monoclinic Ga₃InCo₂Fe (space group C2/m, #12) | SevenNet-l3i5 (machine-learned potential) | shear modulus (Hill average): 47.17 GPa | Young's modulus (Hill average): 125.2 GPa | highest zone-centre vibration of the computed cell: 295.8 cm⁻¹ | energy of mixing from FeCo2In4 and FeCo2Ga4 in the I4/mmm structure: 37.34 meV/atom | Poisson's ratio (Hill average): 0.327 | longitudinal speed of sound in a polycrystal: 4.731 km/s
monoclinic Pt₃TiS₃Se₅ (space group Pm, #6) | rVV10 | formation energy: -0.56 eV/atom
monoclinic NbAlO₄ (space group P2/c, #13) | AM05 | volume: 10.2 Å³/atom
tetragonal B₂NP (space group I4̄2d, #122) | PET-OMAD-S (machine-learned potential) | formation energy: -0.52 eV/atom
monoclinic SnHgCu₂S₂TeSe (space group Cm, #8) | DFT (r2SCAN) | volume: 24.3 Å³/atom
trigonal InRaO₆I (space group P312, #149) | DFT (PBEsol) (remark: doubtful) | hole mass (harmonic mean over directions): 2.623 m_e
hexagonal Ga₃PdSr₂ (space group P6̄m2, #187) | DFT (r2SCAN) | phonon-limited resistivity at 300 K: 31.1 μΩ cm
orthorhombic Ag₂GeTe₂Se (space group Cmc2₁, #36) | r2SCAN+rVV10 | formation energy: -0.08 eV/atom
orthorhombic Cd₆STe₅ (space group C222, #21) | DFT (r2SCAN) | formation energy: -0.59 eV/atom
PdCaF6 (space group R-3) | optB88-vdW | volume: 13.9 Å³/atom; vs experimental value: volume = 14.18 Å³/atom (diffraction)
rhombohedral Cu₄CsP₃ (space group R3̄m, #166) | DFT (r2SCAN) (remark: without LO-TO splitting) | highest zone-center phonon frequency: 336 cm-1
orthorhombic ordered Ba₀.₂₅Sr₀.₇₅S (space group Cmmm, #65) | PET-OMAD-S+D3(BJ) (machine-learned potential) | bulk modulus: 55 GPa
cubic AlLa₃O (space group Pm3̄m, #221), sheared by +2.25% between the [110] and [001] axes | sX-LDA | density of states within about 0.2 eV of the Fermi level: 0.378 states/eV per atom | energy relative to the unstrained cell: 1.514 meV/atom | shear stress: 0.877 GPa
orthorhombic AlSc₃Si₂ (space group Immm, #71) | DFT (LDA) | lowest optical phonon at the zone centre (negative if imaginary): 151.2 cm⁻¹
tetragonal ScGaCu₂S₄ (space group I4̄2m, #121), cell parameters taken from Cu₂GaAlS₄ | DFT (r2SCAN) | theoretical smallest direct gap: 1.499 eV
tetragonal ordered Hg₀.₈Cd₀.₂S (space group I4̄m2, #119) | PET-OMAD-S (machine-learned potential) | volume: 25.2 Å³/atom
rhombohedral SnAl₂CaO₆ (space group R3, #146) | DFT (PBEsol) | static dielectric constant: 12.7
orthorhombic Al₄IrCuTa₄ (space group Amm2, #38) | DFT (LDA) | theoretical band gap: 0.00 eV
tetragonal FeK₂GeTe₄ (space group I4̄2m, #121), uniaxial [001] strain of -0.5% | M06-SX | volume: 32.7 Å³/atom
cubic Cu₄TiMg (space group F4̄3m, #216) | SevenNet-l3i5 (machine-learned potential) | lowest optical phonon at the zone centre (negative if imaginary): 84.96 cm⁻¹
tetragonal K₂RbFrOCl₂ (space group I4mm, #107) | r2SCAN+D3(BJ)-ATM (remark: doubtful) | hole mass (harmonic mean over directions): 1.647 m_e
tetragonal La₂MgSiO₆ (space group I4/m, #87) | DFT (r2SCAN) | lowest optical phonon at the zone centre (negative if imaginary): -37.71 cm⁻¹ | mean electronic relative permittivity: 4.372 | long-wavelength refractive index (mean over directions): 2.091 | birefringence (extraordinary less ordinary index): 0.030
orthorhombic GeC (space group Imm2, #44) | PET-MAD-S 1.6 (machine-learned potential) | volume: 12.1 Å³/atom
Ga5NP3As (space group R3m) | DFT (r2SCAN) | lattice constant a: 3.769 Å | lattice constant c: 46.11 Å | density: 4.658 g/cm³ | mean distance to the nearest neighbour: 2.246 Å